Formula  Space group  System  experiment  Theory  V/N [Å³ per atom]
AgSbTe2  Amm2  -  AgSbTe2 (P4/mmm): volume 27.91 Å³/atom (293 K, diffraction)  PBEsol  26.6
lithium tetracyanoborate (LiBC₄N₄)  P4̄3m  -  -  SCAN+rVV10  16.2
Ir₅NiCu₄  P3m1  -  -  SevenNet-0 (machine-learned potential)  13.4
SrBiO3  P21/c  -  volume 15.38 Å³/atom (diffraction)  r2SCAN-L  15.6
C₂₀H₁₄F₄O₄  P1̄  -  volume 10.13 Å³/atom (203 K, diffraction)  rVV10  9.8
3R-ScCuO₂  -  +3% biaxial strain in the (0001) plane  unstrained ScCuO2 (R-3m): volume 12.75 Å³/atom (diffraction)  r²SCAN  13.4
Fe₂Ni₅Pd₅  Pmm2  Pmm2 order with 67% unlike pairs  -  PET-OMat-S (machine-learned potential)  13.0
ordered In₀.₂₅Ga₀.₇₅Sb₀.₇₅As₀.₂₅  R3m  -3% uniaxial strain along [11-20]  -  vdW-DF2  32.4
ordered Mo₀.₅W₀.₅NbSe₄  Pmm2  -  -  rev-vdW-DF2  21.2
Zr₂TiS₄Se₂  P3m1  +1% uniaxial strain along [11-20]  -  rev-vdW-DF2  22.2
Pb₆SnSSe₆  R3m  -  -  MACE-MPA-0 (machine-learned potential)  29.4
IrPtCuAl₆  P4mm  -  -  r²SCAN  16.9
Ru₇Pt  Fmm2  -2% uniaxial strain along [010]  -  r²SCAN  13.6
Sc3Ag3VTe8  R-3m  -  -  PBEsol  26.3
Nb₂Ru₃IrCo₂  Pmm2  -  -  SevenNet-0 (machine-learned potential)  14.1
ordered HgS₀.₈Te₀.₂  I4̄  -  -  PBEsol  27.1
TlNiInF₆  P312  -  -  optB88-vdW  16.9
dicobalt phosphide (Co₂P)  I4/mmm  -  Co2P (Pnma): volume 10.92 Å³/atom (diffraction)  r2SCAN+rVV10  11.0
C8H7ClO2Ru  P-1  at 4 GPa  -  r2SCAN+rVV10  9.4
PbCdS₂  P3m1  -  -  PET-MAD-S 1.6 (machine-learned potential)  29.9
ScYAsSb  R3m  -  -  HISS  24.9
Ti₃MoRu₃Co  P4mm  -  -  PBEsol  13.9
C₂H₁₂F₆N₆Ti  C2/m  -  -  HSE06+D3(BJ)  9.8
HgGaBr₄  P1̄  -  -  MACE-MPA-0+D3(BJ) (machine-learned potential)  32.2
ordered W₀.₅Mo₀.₅  Cmme  -  -  PET-OMAD-S (machine-learned potential)  15.5
PtPd  Pmmn  -  -  EAM (force field)  14.7
Ta₇Au₆  R3̄m  -  -  PBEsol  17.4
FeCoGa  P3m1  -  -  PET-OMat-S (machine-learned potential)  11.8
MnP-type palladium monogermanide  -  at 2.5 GPa  PdGe (Pnma) at ambient pressure: volume 15.75 Å³/atom (diffraction)  optPBE-vdW  16.5
Sc₂Au₂Zn₃  C2/m  -  -  r²SCAN  17.6
Cu₄Pd₃Sn₃  P3m1  -  -  MACE-MPA-0 (machine-learned potential)  18.2
Ag₂AuCu₅  Cmmm  -  -  r²SCAN  13.8